Calculated properties

| compound | symmetry | case | theory | remark | static permittivity | measured |
|---|---|---|---|---|---|---|
| orthorhombic InAl2PAs2 | Imm2, #44 | -2.4% isotropic strain within the (010) plane | DFT-PBE | - | 12.4 | - |
| trigonal ordered Mg0.5Zn0.5O | P3m1, #156 | +3% isotropic strain within the (0001) plane | DFT (LDA) | - | 8.1 | - |
| In2Te5 | I4/m | - | DFT-PBEsol | doubtful | 24.5 | - |
| InP | - | - | PBEsol+D3(BJ) | doubtful | 14.1 | static permittivity 12.4 (300 K) |
| wurtzite BP | P63mc | at 5 GPa | DFT (LDA) | - | 9.4 | BP (F-43m) at ambient pressure: static permittivity 11 |
| zinc-blende BeS | - | - | DFT-PBEsol | - | 7.3 | - |
| cubic Li3Sb | Fm-3m, #225 | +2.4% isotropic strain within the (111) plane | DFT-PBE | - | 27.1 | - |
| rhombohedral Li8PbO6 | R-3, #148 | sheared by +4.5% between the [1-100] and [0001] axes | DFT-PBEsol | - | 12.4 | - |
| monoclinic ThTi2O6 | C2/c, #15 | uniaxially strained by +1% along [010] | DFT-PBEsol | - | 35.0 | - |
| orthorhombic Cs3Cl2Br | Immm, #71 | uniaxially strained by -2.4% along [100] | DFT-PBEsol | - | 6.0 | - |
| HfTi3O8 | C222 | - | DFT-PBEsol | - | 69.7 | - |
| trigonal Mg2ZnO3 | P-3m1, #164 | +2% isotropic strain within the (0001) plane | DFT (r2SCAN) | - | 8.4 | - |
| monoclinic InGaAl2N4 | Pm, #6 | - | DFT (r2SCAN) | - | 9.5 | - |
| 4H-SiC | - | +1.5% isotropic strain within the (0001) plane | DFT (LDA) | - | 10.6 | unstrained SiC (4H, P63mc): static permittivity 10 |
| hexagonal CdS | - | -1% isotropic strain within the (0001) plane | DFT-PBEsol | doubtful | 9.5 | unstrained CdS (P63mc): static permittivity 9.12 |
| cubic ordered Sc0.25Al0.75N | Pm-3m, #221 | at p = 4 GPa | DFT-PBE | - | 34.6 | Sc0.25Al0.75N (alloy, wurtzite, P63mc): static permittivity 22 (film, along c, 300 K, capacitance-voltage) |
| antifluorite Li2S | Fm-3m | +1.2% biaxial strain in the (110) plane | DFT-PBE | - | 8.0 | - |
| orthorhombic HfGeO4 | Cmmm, #65 | - | DFT (LDA) | - | 19.3 | - |
| defect chalcopyrite HgAl2Se4 | I-4, #82 | +3% isotropic strain within the (110) plane | DFT-PBEsol | doubtful | 11.8 | - |
| fluorite-type SiO2 | Fm-3m | - | DFT-PBE | - | 43.4 | SiO2 (phase not stated): static permittivity 3.9 |
| KCl | - | keeping the RbCl lattice | DFT-PBE | - | 9.4 | unstrained KCl (NaCl structure, Fm-3m): static permittivity 4.68 |
| tetragonal B2Te5 | I4/m, #87 | - | DFT-PBE | doubtful | 21.9 | - |
| CsCl | P63/mmc | - | DFT-PBEsol | - | 4.3 | CsCl (phase not stated): static permittivity 7.2 (single crystal, low frequency) |
| MgS | P3m1 | -1% biaxial strain in the (0001) plane | DFT (r2SCAN) | - | 6.2 | unstrained MgS (rock salt, Fm-3m): static permittivity 11 |
| cubic Rb2S | - | at p = 2 GPa | DFT-PBEsol | - | 5.6 | - |
| trigonal WMoSe2Te2 | P3m1, #156 | (0001) plane strained biaxially by +2.25%, remaining dimensions unchanged | PBE+D3(BJ) | doubtful | 16.5 | - |
| antifluorite Be2C | - | +1.6% isotropic strain within the (110) plane | DFT-PBEsol | - | 15.3 | - |
| rhombohedral BiAlO3 | R3c, #161 | - | PBE+D3(BJ) | - | 54.7 | static permittivity 94.2 (rhombohedral, ceramic, 298 K) |
| trigonal BaScGeH | P3m1, #156 | keeping the BaAlGeH lattice | DFT-PBEsol | doubtful | 19.1 | - |
| monoclinic ordered Sn0.25Ge0.75O2 | P2, #3 | uniaxially strained by -1% along [001] | DFT-PBEsol | - | 14.7 | - |
| zinc-blende AlN | - | +1% isotropic strain within the (111) plane | DFT-PBE | - | 8.8 | AlN (F-43m): static permittivity 8.07 (film, from the ellipsometric dielectric function) |
| tetragonal ordered Zr0.5Hf0.5O2 | I-4m2, #119 | - | DFT-PBE | - | 15.0 | Zr0.5Hf0.5O2 (alloy, Pca21): static permittivity 36 (10 nm film, 1 kHz, zero bias, oxygen-rich (10 s ozone dose), ferroelectric, small-signal capacitance) |